Calculated properties

LiVO3 (P2_1/c) was studied in r²SCANh, where its calculated least direct gap equals 4.43 eV, its density equals 3.00 g/cm³ and its energy above competing phases equals -7 meV/atom. As measured, LiVO3 (C2/c) has a band gap of 3.1 eV (powder, 295 K, diffuse reflectance). As measured, LiVO3 (monoclinic, C2/c) has a density of 3.0005 g/cm³.